First-principles data

Formula & Symmetry & Theory & V/N [Å3/atom] & experimental value \\
\hline
Ti3Tc2Ru & Cmmm & DFT-r2SCAN & 14.6 & - \\
CsAg2Te2 & P-1 & DFT-r2SCAN & 34.9 & - \\
BaTe & Cmcm & HSE06+D3 & 37.9 & BaTe (Fm-3m): volume = 42.62 Å³/atom (diffraction) \\
Mg3W4Se4S4Cl6 & P-3 & r2SCAN+rVV10 & 21.1 & - \\
YZrNi2 & Pmn2_1 & DFT-r2SCAN & 18.2 & - \\
K2Pt8Zn & R-3m & DFT-r2SCAN & 17.6 & - \\
Ga2Cr11S16 & C2/m & DFT-r2SCAN & 17.9 & - \\
CaYScTiO6 & Pc & DFT-r2SCAN & 11.7 & - \\